{"formula": "BaAg₂As₂", "sg": "I4/mmm, #139", "xc": "HSE", "enthalpy of formation [eV atom⁻¹]": -0.58}
{"formula": "SnSbSe3", "sg": "R-3", "xc": "HISS+SOC", "remark": "doubtful: the gap is so narrow that the bands may be crossed or inverted", "computed minimum direct band gap [eV]": 0.098}
{"formula": "In5AlP4As2", "sg": "P3m1", "xc": "v2-sregTM", "conduction-band effective mass [m_e]": 0.07}
{"formula": "Pb₄SnTe₅", "sg": "Immm, #71", "xc": "PET-OMAD-S (machine-learned potential)", "bulk modulus [GPa]": 40}
{"formula": "In2GaAlP4", "sg": "P3m1", "case": "at 8 GPa", "xc": "DD-r²SCANH", "computed VBM–CBM gap [eV]": 1.97, "lab value": "Al0.25Ga0.25In0.5P (alloy, F-43m) at ambient pressure: band gap 2.25 eV (disordered alloy, at direct-indirect crossover composition)"}
{"formula": "Y2AsSe", "sg": "Pmmn", "case": "on the lattice of La2AsSe", "xc": "HSE", "computed VBM–CBM gap [eV]": 0.00}
{"formula": "LaPt₄Ag", "sg": "P-6m2, #187", "xc": "AM05+SOC", "remark": "doubtful: it includes the strain energy of another functional's geometry", "enthalpy of formation [eV atom⁻¹]": -0.57}
{"formula": "Rb₂LuGaBr₃Cl₃", "sg": "P1, #1", "xc": "PET-OMAD-S (machine-learned potential)", "remark": "doubtful: the cell and its end members may not have kept one structure", "formation energy referenced to the R-3 phases of Rb₂LuGaBr₆ and Rb₂LuGaCl₆ [meV atom⁻¹]": -5.533}
{"formula": "BeZnSe2", "sg": "P-4m2", "case": "+2% uniaxial strain along [001], other dimensions held", "xc": "PBEsol+D3", "computed VBM–CBM gap [eV]": 2.14}
{"formula": "lithium hexafluorogermanate", "sg": "P-31m, #162", "case": "at the lattice parameters of Li₂SnF₆", "xc": "DD-RSH-CAM", "computed minimum direct band gap [eV]": 13.54}
{"formula": "Cs₂ScLuS₄", "sg": "P-3m1, #164", "xc": "GGA-PBEsol", "low-frequency dielectric constant": 14.1}
{"formula": "KAgMgS2", "sg": "P2/c", "xc": "DFT-LDA", "remark": "doubtful: it relaxed to a cell whose proportions differ from the given one's by over 8%", "directionally averaged hole effective mass (harmonic mean) [m_e]": 0.914}
{"formula": "Lu4CNO2", "sg": "I4/mmm", "xc": "MACE-MPA-0 (machine-learned potential)", "remark": "without LO-TO splitting", "highest Γ-point phonon frequency [1/cm]": 492}
{"formula": "NbPSe", "sg": "Immm", "xc": "GGA-PBEsol", "remark": "without LO-TO splitting", "highest Γ-point phonon frequency [1/cm]": 401}
{"formula": "SrNiSn₂Ge", "sg": "I4mm, #107", "xc": "HISS", "average DOS within approximately ±0.2 eV of the Fermi level [states/eV per atom]": 0.238}
{"formula": "LuLiSTe", "sg": "R-3m, #166", "xc": "GGA-PBEsol", "enthalpy of formation [eV atom⁻¹]": -1.49}
{"formula": "A-type gadolinium(III) oxide", "case": "+3.38% [1-100]/[0001] shear strain", "xc": "GGA-PBEsol", "net spin moment [μ_B/atom]": 2.80}
{"formula": "Cs₂LiBiBr₆", "sg": "Fm-3m, #225", "xc": "HSE", "lattice constant a [Å]": 11.25, "density [g/cm^3]": 4.482, "mean nearest-neighbor separation [Å]": 3.023}
{"formula": "NbRh3", "sg": "Pm-3m", "case": "-3% biaxial strain in the (111) plane", "xc": "MS0", "average DOS within approximately ±0.2 eV of the Fermi level [states/eV per atom]": 0.410, "average Fermi velocity [10⁵ m/s]": 6.192, "energy relative to the unstrained structure [meV atom⁻¹]": 58.43, "mean in-plane stress (negative in compression) [GPa]": -22.89}
{"formula": "Ga₃AlSb₂PN", "sg": "Pm, #6", "xc": "MACE-MPA-0 (machine-learned potential)", "remark": "doubtful: it relaxed to a cell whose proportions differ from the given one's by over 8%", "enthalpy of formation [eV atom⁻¹]": -0.21}
{"formula": "Ti₂VPt", "sg": "P4/mmm, #123", "xc": "HSE", "Debye temperature Θ_D from the average sound velocity [K]": 347.3}
{"formula": "ordered Sn₀.₁Ge₀.₃Si₀.₆", "sg": "I-4m2, #119", "case": "-1% [110] uniaxial strain", "xc": "PBE0", "computed minimum direct band gap [eV]": 1.489, "energy relative to the unstrained structure [meV atom⁻¹]": 0.791, "uniaxial normal stress (compression negative) [GPa]": -1.138}
{"formula": "β-digallium triselenide", "sg": "Cc, #9", "xc": "DFT-LDA", "mean atomic volume [Å³ per atom]": 23.5, "lab value": "volume 24.56 Å³/atom (diffraction)"}
{"formula": "Rb₄NbO₄", "sg": "C2/m, #12", "xc": "r²SCAN+rVV10", "enthalpy of formation [eV atom⁻¹]": -1.80}